Simulation summary

formula  space group  case  functional  remark  result  lab value
Pu1 Rh3  Pm-3m  -  rVV10  -  electronic density of states near the Fermi level (within about 0.2 eV) 3.981 states/eV per atom; avg. Fermi velocity vF 1.142 10⁵ m/s  -
Rb3Ag3As2  R-3m  -  DFT-PBEsol  -  formation energy -0.3 eV per atom  -
Cu1 Ir8  I4/mmm  -  r2SCAN+rVV10  -  volume per atom 14 Å³/atom  -
orthorhombic perovskite BiInO3  Pna21  +1.6% uniaxial strain along [010]  PET-OMAD-S (machine-learned potential)  -  volume per atom 14 Å³/atom  unstrained BiInO3 (Pna21): volume 13.99 Å³/atom (diffraction)
C6N4  P21/c  +1.6% biaxial strain in the (010) plane, other dimensions held  rev-vdW-DF2  -  electron effective mass 1.56 m_e  -
Ca3V2O8  C2/m  -2.25% uniaxial strain along [010]  r2SCAN+rVV10  -  calculated energy band gap 3.8 eV  unstrained Ca3V2O8 (R3c): optical gap 3.5 eV (fundamental absorption boundary, optical absorption)
CoPt  P4/nmm  -  DFT (LDA)  -  formation energy 0.0 eV per atom  CoPt (P4/mmm): formation enthalpy -25 kJ/mol (thermochemical compilation)
Ba6 Mn1 Ni1  P-31c  -  DFT-PBEsol  not the ground state  magnetization M 0.4 Bohr magnetons per atom  -
Al1 Ga1 Hg1 Se3 Te1  P1  -  N12  -  directionally averaged hole effective mass (harmonic mean) 0.308 m_e  -
Cu2 Si2 U1  P4/nmm  -  optB88-vdW  -  electronic density of states near the Fermi level (within about 0.2 eV) 1.314 states/eV per atom; degree of spin polarisation around EF 75.91 %; maximum local spin moment 2.033 μB  Cu2 Si2 U1 (I4/mmm): ordered moment 2 μB (for U, neutron powder diffraction)
B2 PuSb  -  -  TM  -  magnetization M 2.8 Bohr magnetons per atom  PuSb (Fm-3m): saturation moment per atom 0.335 μB (magnetization along the easy [100] axis)
Ga2 Pu1  P6/mmm  +0.75% biaxial strain in the (11-20) plane  DFT (LDA)  -  electronic density of states near the Fermi level (within about 0.2 eV) 2.413 states/eV per atom; avg. Fermi velocity vF 1.255 10⁵ m/s; degree of spin polarisation around EF 72.53 %; maximum local spin moment 5.111 μB  -